tetragonal CaCoFeGe₂ (I4̄m2, no. 119), in the CaIrFeGe₂ lattice
functional: r²SCAN
density of states within about 0.2 eV of the Fermi level: 0.563 states/eV per atom
spin polarisation near the Fermi level: -13.05 %
largest spin moment on one atom: 2.789 μB

CSe2 (Cmce), at 4 GPa
functional: r2SCAN+D4
volume: 22.4 Å³ per atom

krypton (Kr) (P6<sub>3</sub>/mmc), at 8 GPa
functional: rev-vdW-DF2
calculated smallest direct gap: 7.660 eV
experimental value: Kr (solid, Fm-3m) at ambient pressure: band gap = 11.61 eV

Zr<sub>4</sub>SiN<sub>5</sub> (R-3m), at 6 GPa
functional: LDA
calculated band gap: 0.00 eV

stannite SnCdCu<sub>2</sub>Te<sub>4</sub>
functional: r²SCAN
volume: 30.2 Å³ per atom

MoV<sub>2</sub>Se<sub>4</sub>Te<sub>2</sub> (P-6m2)
functional: vdW-DF-cx
remark: doubtful: it includes the strain energy of another functional's geometry
energy of formation: -0.53 eV per atom

VNb<sub>2</sub>N<sub>3</sub> (Cm), -1.2% uniaxial strain along [100]
functional: r²SCAN
calculated band gap: 0.00 eV

SnPbTe<sub>2</sub> (Pmmm)
functional: GGA-PBEsol
remark: doubtful: the gap is so narrow that the bands may be crossed or inverted
calculated band gap: 0.06 eV

Hg<sub>2</sub>PbTe<sub>3</sub> (P-3m1), at 3 GPa
functional: r²SCAN
lattice constant a: 4.336 Å
lattice constant c: 10.55 Å
density: 9.578 g/cm³
mean distance to the nearest neighbour: 3.037 Å
shortest distance from Te to its first shell of neighbours: 3.003 Å
longest distance from Te to its first shell of neighbours: 3.144 Å

W5Cu (P4/mmm)
functional: GGA-PBEsol
volume: 15.0 Å³ per atom

BaAs<sub>2</sub>O<sub>6</sub> (C2/c), +1.5% uniaxial strain along [001]
functional: HSE
volume: 14.4 Å³ per atom

NbIr2Al6 (Fmmm)
functional: mBEEF
energy of formation: -0.61 eV per atom

C<sub>16</sub>H<sub>11</sub>BrO (P2<sub>1</sub>/c)
functional: HSE06+D3
volume: 10.6 Å³ per atom
experimental value: volume = 10.64 Å³/atom (153 K, diffraction)

Sn<sub>4</sub>Ge<sub>2</sub>Se<sub>3</sub>Te<sub>3</sub> (P2/m), +0.5% biaxial strain in the (001) plane
functional: GGA-PBEsol
energy relative to the unstrained cell: 0.295 meV/atom
mean in-plane stress, positive in tension: 0.389 GPa

Pt<sub>2</sub>Co<sub>4</sub>Fe<sub>2</sub>Mn (P3m1), -1% biaxial strain in the (0001) plane
functional: r²SCAN
density of states within about 0.2 eV of the Fermi level: 0.730 states/eV per atom
spin polarisation near the Fermi level: -56.52 %
largest spin moment on one atom: 3.250 μB

InLaCa<sub>2</sub>S<sub>4</sub> (Cmmm)
functional: GGA-PBEsol
energy relative to the P2/m order: -7.455 meV/atom